r2SCAN meta-GGA gives Pb2BiVO6 (P4/mmm) (remark: not the ground state) a net magnetic moment μ of 0.10 μ_B/atom. PET-OMAD-S (machine-learned potential) gives monoclinic SiGe5N8 (#6) (+1.5% uniaxial strain along [001]) a total energy per atom referenced to zero strain of 1.801 meV/atom and an axial stress under uniaxial loading (tensile positive) of 3.273 GPa. DFT-LDA gives orthorhombic NiGe (Pnma) an a-axis lattice constant of 5.236 Å, a unit-cell parameter b of 3.429 Å, a c lattice constant of 5.673 Å, a ρ of 8.565 g/cm^3, an average distance from each atom to its closest neighbor of 2.298 Å and a min. Ge–1NN distance of 2.298 Å. As measured, NiGe (Pnma) has a = 5.4, b = 3.45, c = 5.85 Å (powder, X-ray diffraction, on the paper's own axes). GGA-PBEsol gives CuScW2O8 (P2) (remark: doubtful) a directionally averaged hole effective mass (harmonic mean) of 2.151 m_e. GLLB-SC gives tetragonal hafnium(IV) silicate (HfSiO4) (#109) (on the lattice of HfTiO4) a computed E_g of 5.72 eV. When unstrained HfSiO4 (amorphous) is measured, the band gap is 6.0 eV. PBE+U predicts that ZnCrFeO4 (Imma) has a net magnetic moment μ of 0.29 μ_B/atom. PBE+U gives tetragonal Gd5B8Si2 (#127) an average volume per atom of 14.6 Å^3/atom. GGA-PBEsol predicts that rhombohedral antimony arsenide (SbAs) (#160) (+3% shear strain between [11-20] and [0001]) has a minimum optical phonon frequency ω_min at the Γ point (imaginary modes negative) of 107.8 cm^-1.